Computed values

CdHg2Te3 (space group Cc), (010) face, 6.9 Å thin film
functional: PBEsol
theoretical E_gap: 0.95 eV

Ca5PdAu4, slab cut parallel to the (110) plane, ~8 Å thick
functional: HSE06
theoretical E_gap: 0.00 eV

YbIr (space group Pm-3m), (110) face, 13.9 Å thin film
functional: HSE06
theoretical E_gap: 0.00 eV

PdCuZnAl, slab cut parallel to the (110) plane, t ≈ 11 Å, outermost Al atoms replaced with Sn
functional: BEEF-vdW
theoretical E_gap: 0.00 eV

TaNbMo2 (space group Cmm2), (010) surface, 6.9 Å film
functional: HSE06
theoretical E_gap: 0.00 eV

Hf5In2, slab cut parallel to the (100) plane, approximately 13 Å thick, {211} in cubic notation, with zirconium replacing the outermost hafnium
functional: HSE06
theoretical E_gap: 0.00 eV

MgRh2Bi4 (space group R-3m), (10-11) surface, 11.6 Å film
functional: rev-vdW-DF2
theoretical E_gap: 0.00 eV

MgAc2O4 (space group I4/mmm), (100) surface, 5.9 Å film
functional: HISS
theoretical E_gap: 2.91 eV

Cu4CoSn2S7 (space group C2)
functional: r2SCAN+rVV10
remark: not the ground state
theoretical E_gap: 0.19 eV

Sc4GeS3, slab cut parallel to the (100) plane, t ≈ 8 Å, outermost Sc atoms replaced with Y
functional: HSE12
theoretical E_gap: 0.00 eV

Zr6Ru5Pd (space group Immm), (001) face, 20.7 Å thin film
functional: HSE06
theoretical E_gap: 0.00 eV

KCuSiC (space group P4mm)
functional: MS2
theoretical E_gap: 0.50 eV

IrRh4, slab cut parallel to the (110) plane, thickness ≈ 8 Å, indexed as {210} in the underlying cubic cell
functional: LDA
theoretical E_gap: 0.00 eV

CrZrTaC3 (space group Imm2), (010) face, 6.7 Å thin film
functional: r2SCAN
theoretical E_gap: 0.00 eV

Ni6Cu4AlGa (space group C2/m)
functional: HSE06
theoretical E_gap: 0.00 eV

CrNbF6 (space group P4/mmm)
functional: r2SCAN
theoretical E_gap: 0.00 eV

BiSbSSeTe (space group Pm)
functional: HSEsol
theoretical E_gap: 0.46 eV

Au4Ag7Sb (space group C2/m)
functional: PBEsol
theoretical E_gap: 0.00 eV

orthorhombic SiP2 (space group Pnma)
functional: HSE06+D3(BJ)
theoretical E_gap: 1.98 eV
expt.: optical gap = 2.06 eV (5.5 K, A-exciton photoluminescence)

Y3Cu2Au (space group P4/mmm)
functional: HSE06
theoretical E_gap: 0.00 eV

Sb2Se2Te (space group Cm)
functional: GW (G0W0@HSE06)
theoretical E_gap: 0.67 eV

Sc3NiZn2 (space group P4/mmm), (110) face, 9.1 Å thin film
functional: r2SCAN
theoretical E_gap: 0.00 eV

Lu2TiO5 (space group Cmcm), (001) face, 15.4 Å thin film
functional: HSE03
theoretical E_gap: 4.08 eV

Mg4In3Al (space group P4/mmm)
functional: vdW-DF-cx
theoretical E_gap: 0.00 eV